| Compound | Symmetry | Case | Functional | Result | measured |
|---|---|---|---|---|---|
| CoTe₃ | Pnnm, #58 | - | r2SCAN+rVV10 | calculated electronic band gap 0.00 eV | - |
| In₇Se₂S₇ | P3m1, #156 | - | r2SCAN+rVV10 | net magnetization 0.00 μB per atom | - |
| Sn5TeS4 | Pnma | - | Boltzmann equation in r2SCAN | Tr(κL)/3 at 300 K from DFT (r2SCAN) and the Boltzmann transport equation 1.15 W/(m K); minimum over directions of the lattice thermal conductivity κl at 300 K from r2SCAN Boltzmann transport 0.56 W/(m K); κL,max/κL,min at 300 K (r2SCAN, BTE) 3.20; average phonon linewidth-to-frequency ratio at 300 K from the Boltzmann transport equation with r2SCAN 2.09 %; coherence fraction κC/(κP + κC) at 300 K from r2SCAN BTE calculations 19.41 % | - |
| LaSn₃ (lanthanum tristannide) | R3̄m, #166 | - | LDA | mean atomic volume 26.0 Å^3/atom | LaSn3 (Pm-3m): volume 27.17 Å³/atom (diffraction) |
| Sn₈LiCs₄TeI₂Cl₁₇ | P1, #1 | - | HSEsol | net magnetization 0.00 μB per atom | - |
| zincblende Sn₀.₅Si₀.₅ | - | carriers: holes | PBEsol, with the gap widened to HSE06's | ε∞ (scissor-corrected to the HSE06 gap) 15.1; static dielectric constant with the band gap corrected to the HSE06 value 15.4 | - |
| NiWO4 | P2/c | - | r2SCAN+U | calculated electronic band gap 3.15 eV | band gap 3.0 eV (monoclinic wolframite, powder, 300 K, optical absorption) |
| Cd2SnSiP4 | I-4 | - | r2SCANh | calculated Eg (direct) 2.11 eV; bandgap calculated with spin–orbit coupling (SOC) 2.10 eV; density ρ 4.44 g/cm^3; energy relative to competing phases 4 meV/atom | - |
| ordered Mg₀.₇₅Cd₀.₂₅S | Pm3̄m, #221 | - | HSE06 | net magnetization 0.00 μB per atom | - |
| RhNb₂C | R3̄m, #166 | - | PBEsol | net magnetization 0.00 μB per atom | - |
| Be₄SiO₆ | C222, #21 | - | r2SCAN, Reuss's bound at 300 K | BR (300 K, r2SCAN) 174.6 GPa | - |
| ThSi₃O₈ | C2/m, #12 | - | MPB, on r2SCAN with the gap of HSE06 | min. wavelength for anomalous dispersion (negative β2) in a waveguide 526 nm | - |
| Sc₆Zr₂HC₆O | Fm3̄m, #225 | spin-orbit: if heavy | linear response in r2SCAN | electron-phonon coupling strength from r²SCAN with any correction for spin-orbit interaction 0.23 | - |
| ScMo2O6 | P21 | - | r2SCAN+U | shear modulus μ 96 GPa; Young's modulus E 250 GPa | - |
| BiBO3 | R-3c | - | r2SCAN | density ρ 6.82 g/cm^3; E_coh per atom 5.37 eV atom⁻¹ | - |
| CuAuSiTe3 | Cc | pair: Au Cu | a learned potential | minimum MLIP antisite pair formation energy (cells relaxed with the MLIP, not with DFT) 0.08 eV; machine-learned potential energy difference, lowest competing ordering minus the given structure, in cells relaxed by that potential and not by DFT (smallest cells, or any size if clearly below that structure) 0.0 meV/atom | - |
| MgCr2O4 | Fd-3m | temperature: 300 | Boltzmann equation in PET-OMat, on a structure that the potential relaxed and DFT didn't | mean frequency-normalised phonon linewidth at 300 K from MLIP-based Boltzmann transport 0.43 %; wave-like tunneling fraction of κL at 300 K from the Boltzmann transport equation with a machine learning potential 1.32 %; relative weight of the four-phonon channel in the scattering of phonons that carry heat, from MLIP-based Boltzmann transport at 300 K 2.2 %; mean free path above which phonons carry half of the heat at 300 K (Boltzmann transport, machine-learned potential) 174.1 nm | - |
| Ag₂GeTe₂Se | Cmc2₁, #36 | - | r2SCAN+rVV10 | mean atomic volume 28.8 Å^3/atom | - |
| cubic RhLiO₂ | - | - | r2SCAN | bulk modulus 133 GPa | - |
| Al₄Ag₆SrGe₂O₁₂ | Cm, #8 | - | r2SCAN, for the best-conducting or the mean polarisation | photon energy at which the interband ε2 reaches 1 for the best-conducting or the mean polarization 3.74 eV; lowest plasmon energy (best-conducting or mean polarization) 2.18 eV | - |
| Pd₂NbZr₃N | Fd3̄m, #227 | - | PBEsol | heat of formation -0.92 eV atom⁻¹ | - |
| Th₃CrLu₂O₁₂ | Cmmm, #65 | - | r2SCAN | shear modulus μ 58 GPa; Young's modulus E 155 GPa | - |
| Y₂Mo₃O₁₂ (yttrium molybdate) | C2/c, #15 | - | r2SCAN | mean atomic volume 13.4 Å^3/atom | Y2Mo3O12 (P-421m): volume 16.54 Å³/atom (293 K, diffraction) |
| BiTl | P6₃/mmc, #194 | - | r2SCAN+rVV10 | heat of formation 0.00 eV atom⁻¹ | - |
| Sn₂LiAs₂ | R3̄m, #166 | - | r2SCAN | ρph(300 K) along the best-conducting direction (r2SCAN) 78.51 micro-ohm cm; r2SCAN electrical resistivity anisotropy ratio (max/min) 1.20; ρph(77 K) from Ziman's formula with r2SCAN 18.10 micro-ohm cm; temperature coefficient of resistivity (TCR) due to electron-phonon scattering at 300 K, calculated with r2SCAN 0.343 % per K; τ_Drude (300 K, r2SCAN) 5.3 fs; plasma energy ħω_p (r2SCAN) 3.32 eV | - |
| InY₃O | Pm3̄m, #221 | spin-orbit: if heavy | r2SCAN | ωln 18.6 meV; clean-limit λL (r2SCAN, SOC-corrected where applicable) 61 nm; r2SCAN superconducting coherence length in the clean limit, including any spin-orbit correction 1093 nm; product λ⟨ω²⟩ of EPC constant and mean square phonon frequency in r2SCAN, with any SOC correction 239 meV² | - |
| Al₄Hf₄LiC₇ | P3̄m1, #164 | - | r2SCAN | density ρ 8.00 g/cm^3; energy relative to competing phases 35 meV/atom; E_coh per atom 6.55 eV atom⁻¹; DOS at the Fermi level 0.05 per eV per atom | - |
| InGeS | R3̄m, #166 | - | TASK | calculated electronic band gap 1.36 eV | - |
| CsTiMoO₈As | P3, #143 | - | r2SCAN | heat of formation -2.25 eV atom⁻¹ | - |
| AsS₂ | P3̄m1, #164 | - | rev-vdW-DF2 | heat of formation -0.01 eV atom⁻¹ | - |
| AlSi₇C₈ | F4̄3m, #216 | - | r2SCAN | width of the transparency window above the lowest plasmon 0.00 eV; width of the photon-energy interval showing hyperbolic behaviour 0.00 eV; C* (CIE L*C*h) 12; CIE L* 39; CIELAB red–green component -5; b* color value (+ yellow, − blue) -11 | - |
| brannerite-type cadmium metavanadate | C2/m, #12 | gap: HSE06, wavelength: 193, period: 100, width: 30, height: 150 | Meep, on r2SCAN with the gap of HSE06 | wire grid polarizer contrast ratio at 193 nm 42.6 dB; optical transmission through the wire-grid polarizer (WGP) at 193 nm 29 % | - |